DFT results

According to r2SCAN meta-GGA, LiCu3S2 (space group Pn-3m, No. 224) has a formation energy of -0.47 eV per atom. According to r2SCAN meta-GGA, Ga3Al5 (space group Cmmm, No. 65) has a volume per atom of 16.4 Å3/atom. At the r2SCAN meta-GGA level, Sc2TiN3 (space group P-3m1, No. 164) shows a ratio of the second-largest to the largest principal plasma energy of 1, an avg. imaginary dielectric constant from band-to-band transitions (800–2500 nm) of 10.8, a ⟨σ_abs⟩/V over the 700–1350 nm band for a small sphere in H₂O of 19.4 μm² per μm³ and a ⟨σ_abs⟩/V over the 400–700 nm band for a small sphere in H₂O of 14.0 μm² per μm³. At the Boltzmann equation in PET-MAD, on a structure that the potential relaxed and DFT didn't level, BiPO4 (space group P2_1/c, No. 14) (temperature: 300) shows a mean LTC at 300 K (phonon Boltzmann equation, machine-learned force field) of 1.34 W m-1 K-1, a κph at 300 K along the most thermally conductive direction, from the BTE using a machine learning potential (MLP) of 1.52 W m-1 K-1, a smallest principal value of the MLIP-based BTE lattice thermal conductivity tensor at 300 K of 1.21 W m-1 K-1, a ratio of maximum to minimum directional lattice thermal conductivity at 300 K from the Boltzmann transport equation with a machine learning interatomic potential of 1.25, an isotropic average of κl at 300 K in the absence of isotopic disorder (MLFF-based Boltzmann transport calculation) of 1.34 W m-1 K-1 and an average fractional linewidth Γ/ω at T = 300 K from the phonon BTE with an ML potential of 4.8 %. When BaCa(CO3)2 (P21/m) is measured, the highest zone-centre phonon is 1511 cm⁻¹ (295 K, Raman scattering). At the DFT (PBEsol) level, BaCa(CO3)2 (space group R-3, No. 148) (window: 120 400) shows a Raman shift of the strongest line from 120 to 400 cm⁻¹ of 251 cm⁻¹, a Raman scattering efficiency of the strongest peak in the 120–400 cm⁻¹ range of 62.2 10⁻⁹ per cm and steradian, a differential Raman cross-section per unit volume summed over all non-LO lines between 120 and 400 cm⁻¹ of 62.2 10⁻⁹ per cm and steradian, a peak area of the strongest Raman mode in the 120–400 cm⁻¹ region normalized to the area of the entire spectrum of 34 % and a highest Γ-point phonon frequency without LO–TO splitting of 1429 cm⁻¹. At the r2SCAN+D4 level, HgAsO3 (space group P-31m, No. 162) shows a theoretical density of 6.89 g/cc and an E_compound − E_competing phases of -16 meV per atom. At the r2SCAN+rVV10 level, LiZnAuCl4 (space group P2, No. 3) shows a formation energy of -1.21 eV per atom. According to r2SCAN+rVV10, Nb2O3I2Br2 (space group C2, No. 5) has a theoretical density of 4.55 g/cc, an E_compound − E_competing phases of 42 meV per atom and a crystal binding energy relative to isolated atoms of 4.86 eV per atom. At the r2SCAN+rVV10 level, LiSi6S (space group R-3m, No. 166) shows an E_compound − E_competing phases of 39 meV per atom. At the r2SCAN+rVV10 level, LiNbSi2P4 (space group P6_3/mmc, No. 194) shows a formation energy of -0.47 eV per atom. At the r2SCAN meta-GGA level, LaYSi2 (space group Cmcm, No. 63) shows a theoretical density of 4.96 g/cc, an E_compound − E_competing phases of 52 meV per atom, a crystal binding energy relative to isolated atoms of 5.15 eV per atom and a DOS at EF of 0.58 per eV per atom. At the r2SCAN+rVV10 level, Sc2HfSe4 (space group C2/m, No. 12) shows a net magnetic moment μ of 0.00 Bohr magnetons per atom. Measurements on BiBr3 (P21/c) find a formation enthalpy of -276 kJ/mol (at 298 K). According to HSE06+D3, BiBr3 (space group C2/m, No. 12) has a formation energy of -0.76 eV per atom. At the DD-r2SCANH with spin-orbit coupling level, Ce3GeO8 (space group I-42m, No. 121) shows a bandgap difference (lowest direct − fundamental, DD-r2SCANH) of 0.00 eV. According to r2SCAN meta-GGA, K2Ti(OH)6 (space group R-3) has a high-frequency dielectric constant ε∞ of 3.00, a min. optical phonon freq. of 105 cm⁻¹, a highest zone-centre vibrational frequency including the LO shift of 3564 cm⁻¹, a greatest of the three principal refractive indices of 1.78 and a largest principal value of Z*(Ti) of 5.29 e. At the r2SCAN, from the optical spectrum level, Dy2Sc2S5 (space group C2/m) shows a plasma frequency of the conduction electrons of 3.82 eV. At the HSE06 hybrid DFT level, Li2BiSeBr3 (space group R3m) shows a computed minimum direct band gap of 2.20 eV. According to phonons alone in PBEsol, at 300 K, LaRuRhSi2 (space group I-4m2) has a 300 K mean free path of conduction electrons of 8.3 nm. At the r2SCAN meta-GGA level, RaBaSn2O6 (space group Fm-3m, No. 225) shows an electron effective mass for density of states calculations of 0.18 m0, an electron effective mass in the lightest direction of 0.18 m0, a largest principal value of the conduction-band effective mass tensor of 0.18 m0, an energy of the next band above the CBM at the same k-point, relative to the CBM of 4.46 eV, a m*_DOS,h of 7.52 m0 and a minimum eigenvalue of the hole effective-mass tensor of 2.03 m0. According to HSE06 hybrid DFT, Na3TlF6 (space group R3, No. 146) has a computed band gap Eg of 5.49 eV. According to r2SCAN+rVV10, Cd2NbS2 (space group R3m, No. 160) has a net magnetic moment μ of 0.00 Bohr magnetons per atom. At the optB86b-vdW level, AgTiO2F (space group Ima2, No. 46) shows a volume per atom of 11.7 Å3/atom. At the DFT (PBEsol) level, Rb2Pd3Tl4 (space group R-3m, No. 166) shows a theoretical density of 9.27 g/cc and a DOS at EF of 0.70 per eV per atom. At the r2SCAN+D4 level, Bi4HgS2I2 (space group C2/m, No. 12) shows a net magnetic moment μ of 0.00 Bohr magnetons per atom.